RbCaF3 (Pm-3m) by rev-vdW-DF2 → a 4.462 Å [experiment: a = 4.452 Å (cubic perovskite, X-ray powder diffraction)]
Ba2YInSe5 (Cmc21), on the r2SCAN+rVV10 structure by r2SCANh → theoretical smallest valence-to-conduction band separation at the same k-point 2.13 eV [experiment: band gap = 2.31 eV (powder, diffuse reflectance)]